Calculated properties

compound  space group  system  functional  remark  result  experiment
ordered W0.5Mo0.5S2  P-6m2  -  rev-vdW-DF2  -  theoretical largest gap near EF 0.880 eV; theoretical energy of the lowest unoccupied state relative to the highest occupied state 0.880 eV  W0.5Mo0.5S2 (alloy, P63/mmc): band gap 1.4 eV (photoluminescence at ambient conditions)
TaNb3Mo2  P-3m1  -  PET-OMat-S (machine-learned potential)  -  E_form -0.05 eV per atom  -
C15 Ir2Y  -  Sc on the Y site (ScY), 1 out of 8  PBEsol  -  density of states within about 0.4 eV of the Fermi energy 0.764 states/eV per atom  -
(100) InSc2Y2N5 surface  C2/m  14.3 Å thick film  LDA  -  work function φ 3.62 eV  -
BaSrTe4O12  Amm2  -  PBEsol  -  conduction-band effective mass 1.10 m0  -
ordered GeS0.5Se0.5  P21/m  two-dimensional (2D) nanosheet, thickness of 3 layers  PBEsol  -  CBM depth below vacuum 3.69 eV  -
Mg2ZnO3  C2/m  -  PBE0@PBE  -  theoretical largest gap near EF 5.348 eV; theoretical energy of the lowest unoccupied state relative to the highest occupied state 5.348 eV  -
wurtzite GaN  P63mc  -  SevenNet-l3i5 (machine-learned potential)  -  E_form -0.51 eV per atom  formation enthalpy -160 kJ/mol (298 K, thermochemical tables)
ordered BaTe0.5Se0.5  P4/mmm  -  r2SCAN  -  highest phonon frequency at q = 0 for the cell used in the calculation 121.3 cm^-1; energy of mixing ΔE_mix (reference states: BaTe and BaSe, both in space group Fm-3m) 37.40 meV/atom  -
LaCI  C2/m  -  PBE+D3  doubtful: it includes the strain energy of another functional's geometry  E_form -1.06 eV per atom  -
WTaS3Se  P3m1  P on the S site (PS) (site 1 of 3), dopant: P, 16.7%  PBE+D3(BJ)  -  avg. dopant–NN distance (3 neighbors) 2.295 Å; change in average atomic volume -2.773 %  -
wurtzite MgTe  P63mc  (10-10) surface, 12.0 Å film  LDA  doubtful: it includes the strain energy of another functional's geometry  surface energy 0.42 J/m^2  -
TiBaO3  Pm  neutral missing O atom (VO) (next to 2 Ti), 30-atom supercell  HSE06  -  theoretical energy of the lowest unoccupied state relative to the highest occupied state 0.000 eV; maximum site-projected spin moment 0.295 Bohr magnetons  -
ordered In0.5Al0.5P0.5Sb0.5  P3m1  -  r2SCAN+D3(BJ)  -  density of states within about 0.2 eV of the Fermi energy 0.035 states/eV per atom  -
(110) Al2NiRu surface  P4/mmm  6.3 Å thick film  PBE  -  work function φ 4.76 eV  -
ordered Ge0.5Si2.5N4  Pm  C on the N site (CN) (site 6 of 8), 1 out of 16  PBEsol  -  total spin magnetic moment of the cell 1 Bohr magnetons; maximum site-projected spin moment 0.365 Bohr magnetons  -